Compound; Space group; Case; Method; Remark; Highest-frequency Γ mode without LO–TO splitting [cm-1]; observed
Hf3Si3N8; Pm; -; PET-MAD-S 1.6 (machine-learned potential); without LO-TO splitting; 1022; -
β-CuCl; -; -; GFN1-xTB (tight binding); without LO-TO splitting; 255; CuCl (F-43m): highest zone-centre phonon = 166 cm⁻¹ (4.2 K, inelastic neutron scattering)
MnFeCo6; P4/mmm; -; MEAM (force field); without LO-TO splitting; 274; -
CdHg4ZnTe6; Cm; -; DFT-PBEsol; without LO-TO splitting; 167; -
Ni3Si; Pm-3m; -; DFT-PBE; without LO-TO splitting; 319; -
MoP; P-6m2; -; DFT-PBEsol; without LO-TO splitting; 411; highest zone-centre phonon = 409 cm⁻¹ (single crystal, Raman at room temperature)
alpha-LiBi; -; -; DFT-PBE; without LO-TO splitting; 260; -
calcite-type InBO3; R-3c, no. 167; -; DFT-PBE; without LO-TO splitting; 1195; -
InBSeF4; F-43m, no. 216; -; DFT-r2SCAN; without LO-TO splitting; 1035; -
RuCo6Ni; Pm, no. 6; -; MACE-MPA-0 (machine-learned potential); without LO-TO splitting; 235; -
GaAlSb2; P3m1; +1% biaxial strain in the (11-20) plane; DFT-PBEsol; without LO-TO splitting; 310; -
ordered Mg0.5Hg0.5Se0.5Te0.5; Pmm2, no. 25; -; DFT-PBE; without LO-TO splitting; 257; -